Simulation summary

| crystal | symmetry | system | measured | theory | remark | result |
|---|---|---|---|---|---|---|
| Ti₂NbWC₃ | Cm | (001) plane strained biaxially by +1.2% | - | r2SCAN | - | longest distance from C to its first shell of neighbours 2.210 Å; strain normal to the (001) plane -0.718 % |
| BaPbAl₄S₈ | P422 | (100) plane strained biaxially by +3% | - | HSE06+BSE | - | refractive index at 589 nm with excitons 2.595 |
| B19 WIr | Pmma | uniaxial strain ε = +2.4% along [001] | - | OFR2 | - | density of states within about 0.2 eV of the Fermi level 0.681 states/eV per atom |
| rhombohedral BiAlO3 | R3c | +2% biaxial strain in the (10-10) plane, other dimensions held | - | HSE06 | - | theoretical band gap 4.2 eV |
| InAs | P6₃/mmc | - | InAs (F-43m): volume = 27.79 Å³/atom (diffraction) | SCAN+rVV10 | - | volume 23 Å³/atom |
| NiPt3 | P4/mmm | - | - | PBEsol+SOC | not the ground state | theoretical band gap 0.0 eV |
| thortveitite-type Mg₂As₂O₇ | - | uniaxial strain ε = +2% along [010] | - | PBEsol | - | mean electron mass 0.39 m_e |
| Hf₆WSi | Pm3̄ | - | - | PET-OMAD-S (machine-learned potential) | - | energy of formation -0.1 eV/atom |
| Y₂Bi₄O₉ | C2/m | - | - | r2SCAN | - | density 8.266 g/cm³; mean distance to the nearest neighbour 2.221 Å; lattice constant a 17.97 Å; lattice constant b 3.886 Å; lattice constant c 6.743 Å; β of the conventional cell 98.91 ° |
| Th3P4-type Hf₃N₄ | - | (110) plane strained biaxially by -1.5% | - | r2SCAN | - | energy relative to the unstrained cell 6.516 meV/atom; mean in-plane stress, positive in tension -6.708 GPa |
| ordered Ti₃Te₀.₅S₀.₅ | Pm | - | - | r2SCAN | - | density of states within about 0.4 eV of the Fermi level 0.806 states/eV per atom; energy relative to the Amm2 order with 0% unlike pairs 0.343 meV/atom |
| La₂SbO₂ | I4/mmm | fixed Y₂SbO₂ cell | La2SbO2 (anti-ThCr2Si2 type tetragonal, I4/mmm): band gap = 0.17 eV (film, optical absorption) | PBEsol | - | theoretical band gap 0.0 eV |
| ScNbF8 | Amm2 | - | - | PET-MAD-S 1.6+D3(BJ) (machine-learned potential) | - | shear modulus (Hill average) 34.46 GPa; Young's modulus (Hill average) 82.16 GPa; Poisson's ratio (Hill average) 0.192; longitudinal speed of sound in a polycrystal 4.701 km/s; transverse speed of sound in a polycrystal 2.902 km/s; elastic Debye temperature 419.1 K |
| CoAg | R3̄m | - | - | HSE06 | doubtful: the run may have ended in a false, metastable or unconverged electronic or spin state | density of states within about 0.2 eV of the Fermi level 0.490 states/eV per atom; spin polarisation near the Fermi level -55.25 %; largest spin moment on one atom 2.217 μB |
| Y5HfN6 | C2/m | at 10 GPa | - | AM05 | - | density of states within about 0.4 eV of the Fermi level 0.118 states/eV per atom |
| TaRuFeTl | F4̄3m | - | - | HISS | - | shear modulus (Hill average) 123.4 GPa; Young's modulus (Hill average) 314.7 GPa; elastic constant C11 360.9 GPa; elastic constant C12 169.6 GPa; elastic constant C44 146.2 GPa; Poisson's ratio (Hill average) 0.275 |